Computed values

- (010) CaFeMgO6Pr surface [P21]: DFT (r2SCAN) (remark: may be polar) surface energy per unit area 1.52 J/m²
- Ca2SnO4 [Pbam]: DFT (r2SCAN) K0 132 GPa [experiment: bulk modulus 125 GPa (orthorhombic Pb2PtO4-type, 300 K, high-pressure synchrotron powder XRD)]
- NiScO3 [P21/c]: r2SCAN+U ΔHf -2.43 eV atom⁻¹
- Be5Si2N6 [Pmma], temperature: 300: hybrid DFT (HSE06) HSE06 κph(300 K) along the crystallographic c axis from the Peierls–Boltzmann equation 71.11 W m⁻¹ K⁻¹
- tetragonal Ba2Cu3O6Y, carriers: holes: HSE06 with spin-orbit coupling where it matters, averaged at 300 K (remark: without spin-orbit coupling) avg. mh* at the HSE06 level 2.37 m0
- O5PbSn2 [Pbam]: DFT (r2SCAN) ΔHf -1.66 eV atom⁻¹
- Ag3TaTe4 [P-43m], temperature: 300, bands: hse06, carriers: holes, doping: 19: r2SCAN's bands fitted to HSE06's (with spin-orbit coupling) band gap used in the calculation (HSE06 with spin-orbit coupling) 1.75 eV
- AsCuHSr [P4/nmm]: r2SCAN+rVV10 optical transmission window width above the lowest-energy plasmon 0.38 eV, width of the photon-energy interval showing hyperbolic behaviour 0.31 eV, chroma 6, lightness in CIE L*a*b* colour space 53, a* (CIE 1976 L*a*b*) -5, b* value -2
- ordered Sn0.5Si0.5F3 [R-3m]: HSE06+D3 ΔHf -2.93 eV atom⁻¹
- CoLiMg6O18Ta4 [P3]: r2SCAN+rVV10 rigidity modulus 87 GPa, Young's modulus 224 GPa
- ordered Ge0.125Si0.875C [P-4m2], carriers: electrons: PBEsol, with HSE06's band energies electron mobility along the highest-mobility axis (full matrix elements) 2200 cm²/Vs, basal-plane electron mobility (tetragonal, trigonal or hexagonal crystal) 2200 cm²/Vs, μe along c 1500 cm²/Vs, weighted electron mobility μ(m*_DOS/me)^(3/2) 650 cm²/Vs, electron transport relaxation time τe 340 fs, magnitude of the Seebeck coefficient at an electron concentration of 10¹⁸ cm⁻³ in that model 380 uV/K
- BaC2Ni [P41], temperature: 600, bands: hse06, carriers: electrons, doping: 19: strained cells' levels (r2SCAN, without spin-orbit coupling) deformation potential constant E1 for electrons 0.9 eV